Simulation summary

PBEsol run on AlInO₆Zn₃ (R3m, No. 160), -3% (0001) biaxial strain finished: volume per atom = 11.1 Å³ per atom
PBEsol run on Ge₂SrZn₂ (I4/mmm, No. 139), under uniaxial strain of +2% in the [100] direction finished: volume per atom = 20.0 Å³ per atom
MACE-MPA-0 (machine-learned potential) run on Hf₃NbO₈ (P2/m, No. 10), under uniaxial strain of +2% in the [010] direction finished: volume per atom = 12.7 Å³ per atom
PBEsol run on Co₃Ge₂S₂ (R-3m, No. 166), under uniaxial strain of +2.4% in the [0001] direction finished: volume per atom = 13.3 Å³ per atom
PBE run on O₃RuTi (R3c, No. 161) finished: volume per atom = 10.4 Å³ per atom
PBE run on BaCoFeAs2 (I-4m2), +2% biaxial strain in the (001) plane finished: volume per atom = 20.2 Å³ per atom
PBEsol run on C₅Ta₃Ti₂ (C2/m, No. 12), under uniaxial strain of -1.5% in the [010] direction finished: volume per atom = 10.5 Å³ per atom
rVV10 run on GaIn₂O₆Sc (P-6m2, No. 187) finished: volume per atom = 12.8 Å³ per atom
EAM (force field) run on Co₃FeNi₃Pt (P4mm, No. 99), under uniaxial strain of +1% in the [001] direction finished: volume per atom = 11.4 Å³ per atom
PBEsol run on AgAl4 (P-6m2) finished: volume per atom = 16.3 Å³ per atom
r2SCAN run on rutile-type ruthenia, -1.2% (001) biaxial strain finished: volume per atom = 10.3 Å³ per atom [lab value: unstrained RuO2 (P42/mnm): volume 10.45 Å³/atom (diffraction)]
PET-OMat-S (machine-learned potential) run on Ruddlesden–Popper Li₂Nb₂O₇Sr (I4/mmm, No. 139), -1% (001) biaxial strain finished: volume per atom = 12.3 Å³ per atom [lab value: unstrained Li2Nb2O7Sr (I4/mmm): volume 11.76 Å³/atom (diffraction)]
PET-OMAD-S (machine-learned potential) run on O₁₀Ta₃V (Amm2, No. 38) finished: volume per atom = 16.3 Å³ per atom
PBEsol run on chromium(III) vanadate-III (remark: not the ground state) finished: volume per atom = 11.4 Å³ per atom [lab value: volume 11.38 Å³/atom (diffraction)]
r2SCAN run on La₃Pb (Pm-3m, No. 221) finished: volume per atom = 32.8 Å³ per atom
PBE+D3(BJ)+SOC run on ordered Cd₀.₅Zn₀.₅BrI (Pmm2, No. 25) finished: volume per atom = 33.9 Å³ per atom
PET-MAD-S 1.6+D3(BJ) (machine-learned potential) run on AlAsPSb (P3m1, No. 156) finished: volume per atom = 27.5 Å³ per atom
PBEsol run on WSn2 (P6222) finished: volume per atom = 19.2 Å³ per atom
MACE-MPA-0 (machine-learned potential) run on Y2VN2O2 (P-6m2), at 2.5 GPa finished: volume per atom = 13.4 Å³ per atom
LDA run on Ba₂O₆TaTi (P4/mmm, No. 123) finished: volume per atom = 12.8 Å³ per atom
PBEsol run on sillimanite (Al₂O₅Si) (Pnma, No. 62), -0.8% (100) biaxial strain finished: volume per atom = 10.4 Å³ per atom [lab value: unstrained Al2O5Si (Pnma): volume 10.35 Å³/atom (diffraction)]
GFN1-xTB (tight binding) run on ordered Ga₀.₅Al₀.₅P₀.₃₇₅As₀.₆₂₅ (Pm, No. 6), under uniaxial strain of +0.8% in the [010] direction finished: volume per atom = 22.4 Å³ per atom
PBEsol run on HfLi₈O₆ (R-3, No. 148), -2.4% (11-20) biaxial strain finished: volume per atom = 8.5 Å³ per atom
rigid-ion Morse (force field) run on titanium(IV) oxide-II finished: volume per atom = 10.4 Å³ per atom [lab value: TiO2 (P42/mnm): volume 10.39 Å³/atom (300 K, diffraction)]
PBEsol+D3 run on ordered Ga₀.₇₅Al₀.₂₅Sb (P-4m2, No. 115) finished: volume per atom = 28.7 Å³ per atom
PBEsol run on CoNi₃Si₄ (R3, No. 146) finished: volume per atom = 10.9 Å³ per atom
MACE-MPA-0+D3(BJ) (machine-learned potential) run on ordered In₀.₇₅Ga₀.₂₅Se (P3m1, No. 156) finished: volume per atom = 28.9 Å³ per atom
CHGNet 0.3.0 (machine-learned potential) run on DyTaO4 (P2/c), -3% uniaxial strain along [010] (remark: not the ground state) finished: volume per atom = 12.4 Å³ per atom [lab value: unstrained DyTaO4 (P2/c): volume 12.36 Å³/atom (diffraction)]
MACE-MPA-0+D3(BJ) (machine-learned potential) run on ordered W₀.₅Mo₀.₅SSe (Pm, No. 6) finished: volume per atom = 18.9 Å³ per atom
PBE run on Al₂BaSe₆Zr (I-42m, No. 121) finished: volume per atom = 23.9 Å³ per atom
CHGNet 0.3.0 (machine-learned potential) run on corundum-type diindium trioxide, -1.5% (0001) biaxial strain finished: volume per atom = 13.1 Å³ per atom [lab value: unstrained In2O3 (R-3c): volume 12.61 Å³/atom (diffraction)]
MACE-MPA-0 (machine-learned potential) run on ordered SnS₀.₅Se₀.₅ (C2/m, No. 12) finished: volume per atom = 26.4 Å³ per atom